First-principles data

LDA predicts that MoFe (Cmme, orthorhombic) (+2% uniaxial deformation along [100], cell otherwise fixed) has a density of states within about 0.2 eV of the Fermi level of 0.786 states/eV per atom, a spin polarisation near the Fermi level of -3.87 % and a largest spin moment on one atom of 2.191 μB.
PBEsol predicts that PbCl2-type ThS2 (remark: without LO-TO splitting) has a highest zone-center phonon frequency of 332 cm⁻¹.
PBEsol predicts that TiSnSe4 (Pmc21, orthorhombic) has a density of states within about 0.4 eV of the Fermi level of 0.391 states/eV per atom.
PBE predicts that PtGe3Se2Te2 (C2/m, monoclinic) (remark: doubtful: it includes the strain energy of another functional's geometry) has a formation energy of -0.07 eV per atom.
HSE06@PBE gives 6H-CdI2 (P-3m1, trigonal) ((0001) in-plane biaxial strain of -1.5%) a theoretical smallest direct gap of 3.106 eV. In experiments on CdI2 (P63mc), the smallest direct gap is 3.8 eV (at an unstated temperature, by optical reflectivity, on a single crystal).
EAM (force field) predicts that CoNiCu (I4mm) (-1% biaxial strain in the (100) plane) has an energy relative to the unstrained cell of 2.195 meV/atom and a mean in-plane stress, positive in tension of -3.197 GPa.
HSE06@PBE predicts that an ultrathin sheet of InGaSe2 (uniaxially strained by +3.2% along a shortest lattice vector) has a theoretical band gap of 2.23 eV.
MACE-MPA-0+D3(BJ) (machine-learned potential) gives BaFCl (P4/nmm, tetragonal) ((001) in-plane biaxial strain of +1.5%) a volume of 23.9 Å³ per atom. As measured, unstrained BaFCl (P4/nmm) has a volume of 23.56 Å³/atom (diffraction).
PW91 predicts that CrFeO3 (R32, rhombohedral) has a net magnetic moment of 0.00 μB per atom.
PBEsol+D3(BJ) predicts that alpha-NaOH (Cmcm) (+1.5% biaxial strain in the (001) plane) has a hole mass (harmonic mean over directions) of 1.321 m_e.
r2SCAN predicts that SrRuO3 (I4/mcm) (-2% biaxial strain in the (001) plane) has a density of states within about 0.2 eV of the Fermi level of 0.249 states/eV per atom, a spin polarisation near the Fermi level of -84.52 %, a largest spin moment on one atom of 1.434 μB, an energy relative to the unstrained cell of 10.51 meV/atom and a mean in-plane stress, positive in tension of -6.681 GPa. Experiment gives unstrained SrRuO3 (perovskite, Pnma) an ordered moment of 1.4 μB (for Ru, neutron diffraction).
HSE06@PBE predicts that HfZrC2O8 (I-4m2) has a theoretical band gap of 6.49 eV.
LDA gives GeSnN2 (R-3m, rhombohedral) a volume of 12.5 Å³ per atom.
PBE gives Li3VO4 (Pmn21, orthorhombic) a theoretical band gap of 4.01 eV. Measurements on it find an optical gap of 3.87 eV (single crystal, UV-visible transmission edge).
r2SCAN+rVV10 gives BaBi2HfO6 (R32, rhombohedral) (remark: doubtful: it includes the strain energy of another functional's geometry) a formation energy of -2.19 eV per atom.
PET-OMat-S (machine-learned potential) predicts that Co4InZn (P-6m2) has a formation energy of 0.26 eV per atom.